GGA-PBE predicts that BaSrNb2O6 (space group P4/mmm) (on the lattice of BaSrRu2O6) has a mean nearest-neighbour distance of 2.161 angstrom and an avg. NN distance at the Nb site (6 neighbors) of 2.005 angstrom. GGA-PBEsol predicts that In3Ga3N2As4 (space group #6) has a volume of 20.6 Å3/atom. TASK predicts that the indium gallium aluminum nitride In2Ga2AlN5 (space group #20) (+1% uniaxial strain along [010], other dimensions held) has an electron effective mass of 0.16 mₑ. vdW-DF-cx gives TiCl4 (space group P2/c) (remark: doubtful) a harmonic mean of the directional hole effective masses of 2.080 mₑ. PET-OMAD-S (machine-learned potential) predicts that W4Ag (space group I4/m) has an incompressibility of 255 GPa. optB88-vdW gives Heusler MgNi2In (-0.75% biaxial strain in the (001) plane) a volume of 14.6 Å3/atom. PBEsol+D3(BJ) predicts that CuGaSeTe (space group #156) has a DOS near EF (about ±0.2 eV) of 0.531 states/eV per atom. GGA-PBE predicts that PbIBr (space group #129) has a volume of 38.1 Å3/atom. GGA-PBE gives Si2GeO6 (space group #21) (-1.6% biaxial strain in the (001) plane) a unit-cell parameter a of 5.084 angstrom, a b-axis length of 8.957 angstrom, a unit cell dimension c of 5.811 angstrom, a crystallographic density Dx of 2.821 g/cc, a mean nearest-neighbour distance of 1.634 angstrom and a minimum first-shell coordination distance d_min of Ge of 1.741 angstrom. As measured, WSSe (P3m1) has an optical gap of 1.89 eV (film, 1 layer, 4 K, reflectance contrast and photoluminescence). LDA gives WSSe (space group #187) (P-6m2 order with 0% unlike pairs) a calculated band gap Eg of 0.81 eV. SevenNet-0 (machine-learned potential) predicts that LaYSc2O6 (space group Cm) (+2% biaxial strain in the (001) plane) has a strain-induced change in total energy of 2.665 meV per atom and a mean in-plane stress σ∥ (positive = tensile) of 1.556 GPa. GGA-PBEsol predicts that Sc2AlBN4 (space group #6) (remark: doubtful: the gap is so narrow that the bands may be inverted) has an electron effective mass of 0.53 mₑ. GGA-PBE gives Ge3TiO8 (space group #215) a calculated minimum direct band gap of 1.144 eV. When unstrained GdScO3 (Pnma) is measured, the volume is 12.47 Å³/atom (diffraction). GGA-PBE predicts that GdScO3 (space group Pnma) (-3% uniaxial strain along [100]) has a volume of 12.7 Å3/atom. SevenNet-0 (machine-learned potential) gives Na6O2BrI (space group P4/mmm) (remark: without LO-TO splitting) a maximum zone-center phonon frequency (no LO-TO splitting) of 365 cm⁻¹. B3LYP gives Ti4S7Se (space group #160) (on the lattice of Ge4S7Se) (remark: doubtful: the step to a band edge, which was taken from another method's bands, may not hold here) a calculated minimum direct band gap of 0.875 eV. LDA predicts that a 2D sheet of BSb (+2% biaxial strain in its plane) has an ionization energy of 4.80 eV. LDA gives Cd2ZnS2Se (space group #44) (-2.4% biaxial strain in the (010) plane) a volume of 22.8 Å3/atom. Measurements on unstrained MgAu (Pm-3m) find a volume of 17.48 Å³/atom (diffraction). EAM (force field) predicts that B2 MgAu (space group Pm-3m) (+1.5% biaxial strain in the (111) plane) has a volume of 19.5 Å3/atom. GGA-PBEsol predicts that the barium hafnium niobium oxide Ba2HfNbO6 (space group #123) has a C33 of 340.1 GPa and a C44 of 86.32 GPa. HSE06@PBE predicts that the potassium niobium oxide KNbO3 (space group #99) (+1.5% biaxial strain in the (001) plane) has a calculated band gap Eg of 3.41 eV. r2SCAN+rVV10 gives Hf3SSe5 (space group #156) (remark: without LO-TO splitting) a maximum zone-center phonon frequency (no LO-TO splitting) of 307 cm⁻¹. PBE+D3(BJ) predicts that the niobium tungsten molybdenum selenide NbWMo2Se8 (space group #156) (-3% biaxial strain in the (0001) plane) has a calculated band gap Eg of 0.00 eV. GGA-PBE gives Cd6S3Te2Se (space group P31m) a calculated minimum direct band gap of 0.296 eV. PET-OMat-S (machine-learned potential) predicts that Ti3AlC2 (space group P63/mmc) has a ΔHf of -0.81 eV atom⁻¹. Experimentally, unstrained Si3N4 (Fd-3m) has a band gap of 4.85 eV (powder, soft X-ray emission and absorption). HSE06@PBE predicts that willemite-II Si3N4 (space group I-43d) (-1.5% uniaxial strain along [001]) has a calculated minimum direct band gap of 5.680 eV. MACE-MPA-0 (machine-learned potential) gives the gold silver antimonide AuAgSb3 (space group #5) a ΔHf of 0.05 eV atom⁻¹. GGA-PBEsol predicts that the rubidium osmium carbide RbOs2C6 (space group #227) has a ΔHf of 1.81 eV atom⁻¹. GGA-PBEsol gives SnSiC2 (space group #156) (+3% uniaxial strain along [1-100], other dimensions held) a mean nearest-neighbour distance of 1.977 angstrom, a minimum first-shell coordination distance d_min of Sn of 2.112 angstrom and a largest Sn–ligand distance in the first coordination shell of 2.209 angstrom. HSEsol gives Na2Mn2AsSb (space group #99) (-2.25% biaxial strain in the (001) plane) a magnetization M of 0.00 Bohr magnetons per atom. In experiments on unstrained SnSe2 (CdI2 type, P-3m1), the band gap is 1.03 eV (single crystal, 77 K, indirect, forbidden transitions, phonon energy ignored, optical absorption edge). LDA predicts that CdI2-type SnSe2 (+1.5% uniaxial strain along [1-100], other dimensions held) has a calculated band gap Eg of 0.16 eV. rVV10 gives InGaSe2 (space group R3m) a lowest zone-centre optic mode frequency (negative when imaginary) of 45.15 cm⁻¹.